{"compound": "defect chalcopyrite mercury thiogallate", "method": "revPBE", "unit cell dimension a [Å]": 5.726, "length of lattice vector c [Å]": 10.517, "experiment": "a = 5.507, c = 10.23 Å (tetragonal)"}
{"compound": "hcp cadmium", "method": "rVV10", "unit cell dimension a [Å]": 3.058, "length of lattice vector c [Å]": 5.729, "experiment": "a = 2.98 Å"}
{"compound": "uranium trisilicide (USi3)", "space_group": "Pm-3m", "method": "DFT (r2SCAN)", "unit cell dimension a [Å]": 4.026, "experiment": "a = 4.035 Å (Cu3Au type)"}
{"compound": "Ba2BiInSe5", "space_group": "Cmc21", "method": "vdW-DF3-opt2", "unit cell dimension a [Å]": 4.334, "b [Å]": 19.082, "length of lattice vector c [Å]": 13.151, "experiment": "a = 4.328, b = 19.117, c = 13.181 Å (293 K, diffraction, on the paper's own axes)"}
{"compound": "EuIrGe3", "space_group": "I4mm", "method": "RPBE", "unit cell dimension a [Å]": 4.495, "length of lattice vector c [Å]": 10.217, "experiment": "a = 4.43, c = 10.041 Å (tetragonal BaNiSn3-type, powder XRD)"}
{"compound": "carlinite (thallium(I) sulfide)", "method": "hybrid DFT (HSE06)", "remark": "it relaxed far from the starting structure", "unit cell dimension a [Å]": 12.440, "length of lattice vector c [Å]": 20.648, "experiment": "a = 12.2, c = 18.17 Å (distorted anti-CdI2 type)"}
{"compound": "schafarzikite (FeSb2O4)", "method": "vdW-DF3-opt2", "unit cell dimension a [Å]": 8.529, "length of lattice vector c [Å]": 5.844, "experiment": "a = 8.59, c = 5.913 Å (schafarzikite, natural mineral)"}
{"compound": "B2 ScCu", "method": "BEEF-vdW", "unit cell dimension a [Å]": 3.271, "experiment": "a = 3.256 Å (CsCl type, 298 K)"}
{"compound": "KYbW2O8", "space_group": "C2/c", "method": "rev-vdW-DF2", "unit cell dimension a [Å]": 10.673, "b [Å]": 10.343, "length of lattice vector c [Å]": 7.516, "unit cell parameter beta [°]": 130.83}
{"compound": "Tl2Ba2CaCu2O8", "space_group": "I4/mmm", "method": "r2SCAN0", "unit cell dimension a [Å]": 3.844, "length of lattice vector c [Å]": 29.800, "experiment": "a = 3.855, c = 29.318 Å (O8+delta)"}
{"compound": "L21 Pd2TiIn", "method": "revPBE", "unit cell dimension a [Å]": 6.496, "experiment": "a = 6.365 Å"}
{"compound": "mullite-type BiMn2O5", "method": "vdW-DF3-opt2", "unit cell dimension a [Å]": 7.473, "b [Å]": 8.585, "length of lattice vector c [Å]": 5.723, "experiment": "a = 7.53, b = 8.528, c = 5.754 Å (orthorhombic Pbam, phase P1 (magnetic ground state), 10 K, synchrotron powder XRD, on the paper's own axes)"}
{"compound": "hexagonal copper(II) sulfide", "method": "PBE0", "unit cell dimension a [Å]": 3.803, "length of lattice vector c [Å]": 16.422, "experiment": "a = 3.79, c = 16.38 Å (covellite type (B18))"}
{"compound": "Be4Si2O7(OH)2", "space_group": "Cmc21", "method": "revPBE+D3", "unit cell dimension a [Å]": 8.663, "b [Å]": 15.037, "length of lattice vector c [Å]": 4.557, "experiment": "a = 8.713, b = 15.268, c = 4.568 Å (diffraction, on the paper's own axes)"}
{"compound": "Ti2AlC MAX phase", "method": "DFT (LDA)", "unit cell dimension a [Å]": 3.015, "length of lattice vector c [Å]": 13.511, "experiment": "a = 3.058, c = 13.649 Å (polycrystal)"}
{"compound": "BaTm2ZnO5", "space_group": "Pnma", "method": "r2SCAN+D3", "unit cell dimension a [Å]": 12.130, "b [Å]": 5.624, "length of lattice vector c [Å]": 6.940, "experiment": "a = 12.258, b = 5.684, c = 7.01 Å (diffraction, on the paper's own axes)"}